CuKCs₂F₆ [Fm-3m, No. 225] | r2SCAN+rVV10 | shear modulus 22 GPa | E-modulus 58 GPa
BiAg₃Cs₃As [R3m, No. 160] | r2SCAN+rVV10 | shear modulus 7.5 GPa | E-modulus 19.9 GPa
delta-MoN [P6₃mc, No. 186] | GGA-PBE | shear modulus 210.5 GPa | E-modulus 522 GPa [experiment: shear modulus = 190 GPa (ultrasonic sound velocities)]
Be₂CO₄ [I-42d, No. 122] | GGA-PBE | shear modulus 142 GPa | E-modulus 350 GPa
Cr₂YSi₂ [I4/mmm, No. 139] | r²SCAN | shear modulus 70.6 GPa | E-modulus 172 GPa
Ni₂TlSe₂ [I4/mmm, No. 139] | r²SCAN | shear modulus 20 GPa | E-modulus 53 GPa
Be₂Ir₃Gd [P6/mmm, No. 191] | r²SCAN | shear modulus 82 GPa | E-modulus 215 GPa
Hg₂PbCl₆ [P-31m, No. 162] | r2SCAN+rVV10 | shear modulus 7 GPa | E-modulus 19 GPa
BiTi₆Sb [P-4m2, No. 115] | GGA-PBE | shear modulus 16 GPa | E-modulus 45 GPa
CuNaP [P6₃/mmc, No. 194], no spin | r²SCAN | shear modulus 25 GPa | E-modulus 65 GPa
La2Rh2In [P4/mbm] | r²SCAN | shear modulus 26 GPa | E-modulus 71 GPa
AlRe₂Ti [Fm-3m, No. 225] | r²SCAN | shear modulus 61 GPa | E-modulus 169 GPa
Y2Au [Pnma] | r²SCAN | shear modulus 24 GPa | E-modulus 65 GPa
Au₄Sm₂Pr₃ [P6₃/mcm, No. 193] | r²SCAN | shear modulus 11 GPa | E-modulus 31 GPa
Ti₅Se₄ [I4/m, No. 87] | r²SCAN | shear modulus 44 GPa | E-modulus 113 GPa
hexagonal GdCl₃ | r²SCAN | shear modulus 20 GPa | E-modulus 51 GPa
Mn2Be3Ge [P63/mmc] | r²SCAN | shear modulus 105.9 GPa | E-modulus 239 GPa
tetragonal YLiF₄ | r2SCAN+rVV10 | shear modulus 33 GPa | E-modulus 89 GPa [experiment: shear modulus = 32 GPa, Young's modulus = 76 GPa (laser rod material)]
TiBaO₃ [P4₁, No. 76], no spin | r²SCAN | shear modulus 53.9 GPa | E-modulus 140 GPa [experiment: TiBaO3 (P4mm): Young's modulus = 110 GPa; TiBaO3 (tetragonal, P4mm): shear modulus = 67 GPa (293 K, polycrystal average from single-crystal data)]
ReCrMoB₆ [P3m1, No. 156], no spin | r²SCAN | shear modulus 257 GPa | E-modulus 608 GPa
cadmium thiogallate (Ga₂CdS₄) | r²SCAN | shear modulus 23 GPa | E-modulus 59 GPa
AlPrSi [I4₁md, No. 109] | r²SCAN | shear modulus 64 GPa | E-modulus 153 GPa
NaNO₃ [P-1, No. 2] | r²SCAN | shear modulus 6 GPa | E-modulus 17 GPa [experiment: NaNO3 (nitratine, R-3c): shear modulus = 12 GPa (single crystal, 298 K, isotropic average)]
Bi₂Au₃K₂Cs [R-3m, No. 166] | r2SCAN+rVV10 | shear modulus 12 GPa | E-modulus 30 GPa
FeTa [Pm-3m, No. 221] | r²SCAN | shear modulus 84 GPa | E-modulus 223 GPa [experiment: Ta0.5Fe0.5 (alloy, R-3m): Young's modulus = 271 GPa (nanoindentation)]
PtLaO₃ [P2₁/c, No. 14] | r²SCAN | shear modulus 47 GPa | E-modulus 128 GPa
GaTlTe₂ [I4/mcm, No. 140] | r²SCAN | shear modulus 14 GPa | E-modulus 36 GPa
Ga₅Ni [I4/mcm, No. 140] | r²SCAN | shear modulus 53 GPa | E-modulus 133 GPa
ZnSiN₂ [I-42d, No. 122] | GGA-PBE | shear modulus 118 GPa | E-modulus 294 GPa
Zn₄PtNi₃ [I4/mmm, No. 139] | r²SCAN | shear modulus 67.3 GPa | E-modulus 179 GPa
Fe₄YSi₄ [P4/nmm, No. 129], no spin | r²SCAN | shear modulus 118 GPa | E-modulus 292 GPa
Sn₄RuBa [I4/mcm, No. 140] | r²SCAN | shear modulus 29 GPa | E-modulus 74 GPa